Computed values

Crystal & Symmetry & System & Functional & Remark & Computed minimum vertical band gap [eV] & measured \\
\hline
α-quartz SiO2 & P3221 & - & r²SCAN & - & 6.899 & SiO2 (P42/mnm): optical gap 8.75 eV (single crystal, 290 K, optical absorption threshold) \\
CsPbSnI$_{5}$ & Fmmm, orthorhombic & - & HSE06@PBE & - & 2.580 & - \\
SrMgF4 & Cmc21 & +2% biaxial strain in the (001) plane & PBE0@PBE & - & 9.621 & - \\
BiSbSeTe$_{2}$ & R3m, rhombohedral & - & GW (G0W0 from PBEsol) & doubtful: the gap is so narrow that the bands may be crossed or inverted & 0.086 & - \\
Sc$_{2}$Ge$_{2}$Te$_{5}$ & P$\bar{3}$m1, trigonal & - & B3LYP & - & 1.613 & - \\
ordered Sc$_{0.75}$Ga$_{0.25}$N & Cmmm, orthorhombic & - & r²SCAN0 & - & 2.586 & - \\
GeSi3O8 & R3m & - & HSE & - & 6.592 & - \\
zinc-blende ZnS & F$\bar{4}$3m, cubic & uniaxial [001] strain of +1.6%, laterally clamped & GW (G0W0 from PBE) & - & 3.026 & unstrained ZnS (sphalerite, F-43m): band gap 3.6 eV (at Γ) \\
ordered SnS$_{1.4}$Se$_{0.6}$ & P3m1, trigonal & ordered P3m1 structure with 20% unlike-atom pairs & PBEsol0 & - & 2.516 & - \\
SnGeO2 & P4/nmm & - & LDA & - & 1.908 & - \\
ordered Ga$_{0.5}$Al$_{0.5}$N & P3m1, trigonal & - & GW (G0W0 from PBE) & - & 4.079 & - \\
AlAsO$_{4}$ (aluminium arsenate) & I$\bar{4}$, tetragonal & under uniaxial strain of -3% in the [001] direction & HSE06@PBE & - & 6.418 & - \\